| compound | symmetry | case | method | remark | result | expt. |
|---|---|---|---|---|---|---|
| TaWCrC | P-3m1, No. 164 | -1.2% [0001] uniaxial strain | DFT-LDA | - | lattice constant a 2.983 Å; lattice constant c 12.96 Å; density 14.25 g/cm³; mean distance to the nearest neighbour 2.247 Å; shortest distance from Cr to its first shell of neighbours 2.579 Å; longest distance from Cr to its first shell of neighbours 2.983 Å | - |
| Mg$_2$Zn$_2$STe$_3$ | Pmm2, No. 25 | same cell size and shape as Mg$_2$Cd$_2$STe$_3$ | r2SCAN+D3(BJ) | - | computed band gap 1.48 eV | - |
| hydrophilite (calcium chloride) | - | - | DFT (PBEsol) | - | static dielectric constant 7.1 | static permittivity = 10.5 (deformed rutile) |
| VMo$_3$Se$_5$Te$_3$ | P3m1, No. 156 | - | rev-vdW-DF2 | - | density 6.974 g/cm³; mean distance to the nearest neighbour 2.580 Å; lattice constant a 3.395 Å; lattice constant c 26.63 Å; mean distance from the V site to its 6 nearest neighbours 2.587 Å | - |
| bismuth antimonate | P-4m2, No. 115 | P = 5 GPa | WC | - | density of states within about 0.2 eV of the Fermi level 0.185 states/eV per atom | - |
| GeSi7 | Amm2 | -0.5% biaxial strain in the (100) plane | PBE0 | - | computed band gap 1.78 eV | - |
| beta-cobalt | - | - | DFT (PBEsol) | - | bulk modulus 246 GPa | bulk modulus = 187 GPa (fcc) |
| hafnium disulfide | - | nanosheet, same cell size and shape as TiS$_2$ | HSEsol | - | ionization potential 6.32 eV | - |
| Li$_2$CaMn$_3$O$_8$ | R-3m, No. 166 | - | PBE+U | - | largest spin moment on one atom 3.144 μB | - |
| BiSb$_3$S$_2$Te$_4$ | Cm, No. 8 | +1.6% [100] uniaxial strain | revPBE+D3(BJ) | - | computed smallest direct gap 0.203 eV | - |
| ordered Sn$_{0.25}$Si$_{0.25}$Ge$_{0.5}$ | P-4m2, No. 115 | - | DFT (PBE) | doubtful | density of states within about 0.2 eV of the Fermi level 0.024 states/eV per atom | - |
| orthorhombic dimolybdenum carbide | - | - | r2SCAN+SOC | - | density of states within about 0.4 eV of the Fermi level 0.545 states/eV per atom | - |
| YAlN$_2$ | R-3m, No. 166 | - | SCAN | - | hole mass (harmonic mean over directions) 0.456 m_e | - |
| BaSrHf2O6 | #123 | +1% [001] uniaxial strain | DFT (PBEsol) | - | computed smallest direct gap 3.922 eV | - |
| silver metavanadate | Fd-3m, No. 227 | - | DFT (PBEsol) | - | volume 12.0 Å³/atom | AgVO3 (C2/c): volume = 14.08 Å³/atom (diffraction) |
| ordered InAs$_{0.5}$P$_{0.5}$ | P3m1, No. 156 | - | AM05 | - | volume 26.9 Å³/atom | - |
| In4GaSb5 | R3m | - | rSCAN | doubtful | density of states within about 0.2 eV of the Fermi level 0.024 states/eV per atom | - |
| ordered Sn$_{0.125}$Si$_{0.875}$C | R3m, No. 160 | -0.5% [0001] uniaxial strain | DFT (PBE) | - | computed smallest direct gap 1.874 eV | - |
| Sr$_3$ZrTi$_2$O$_9$ | P4/mmm, No. 123 | - | DFT (r2SCAN) | - | electron effective mass 0.69 m_e | - |
| Li2TlIn | F-43m | - | AM05 | - | density of states within about 0.2 eV of the Fermi level 0.227 states/eV per atom; mean Fermi velocity 7.670 10⁵ m/s | - |
| fluorite-type PtIn$_2$ | - | - | DFT (r2SCAN) | - | density of states within about 0.2 eV of the Fermi level 0.359 states/eV per atom; mean Fermi velocity 12.00 10⁵ m/s | - |
| ZrMoN$_2$ | P-6m2, No. 187 | - | DFT (PBEsol) | - | lattice constant a 3.623 Å; lattice constant c 4.419 Å; density 7.111 g/cm³; mean distance to the nearest neighbour 2.092 Å; shortest distance from N to its first shell of neighbours 2.092 Å; longest distance from N to its first shell of neighbours 2.210 Å | - |
| ScCu$_3$Se$_3$ | R-3, No. 148 | P = 15 GPa | DFT (PBEsol) | - | electron effective mass 0.62 m_e | - |
| CdZn$_5$S$_6$ | P3m1, No. 156 | +3% biaxial strain parallel to (0001) | MACE-MPA-0 (machine-learned potential) | - | energy relative to the unstrained cell 14.27 meV/atom; mean in-plane stress, positive in tension 3.417 GPa | - |
| ZrMo$_3$N$_4$ | Cmmm, No. 65 | - | DFT (PBEsol) | - | density of states within about 0.2 eV of the Fermi level 0.615 states/eV per atom | - |
| NbCo$_2$Al | P4/mmm, No. 123 | - | AM05 | - | volume 12.5 Å³/atom | - |
| CdHfSi2O7 | C2 | - | HSE06@PBE | - | computed band gap 5.46 eV | - |
| InCu7O4 | C2/m | - | DFT (r2SCAN) | - | hole mass (harmonic mean over directions) 1.487 m_e | - |
| 2H delafossite silver aluminate | - | +1.5% biaxial strain parallel to (0001) | WC | - | volume 11.4 Å³/atom | unstrained AgAlO2 (P63/mmc): volume = 11.09 Å³/atom (diffraction) |
| Ga2Al3P3As2 | Cm | -4.5% biaxial strain in the (100) plane | SevenNet-0 (machine-learned potential) | - | volume 20.7 Å³/atom | - |
| wurtzite cadmium sulfide | - | +1.5% biaxial strain parallel to (0001) | PET-OMat-S (machine-learned potential) | - | energy relative to the unstrained cell 3.161 meV/atom; mean in-plane stress, positive in tension 1.281 GPa | - |
| TiVO$_4$ | Pc, No. 7 | - | DFT (PBE) | - | spin polarisation near the Fermi level 89.11 %; largest spin moment on one atom 0.922 μB | - |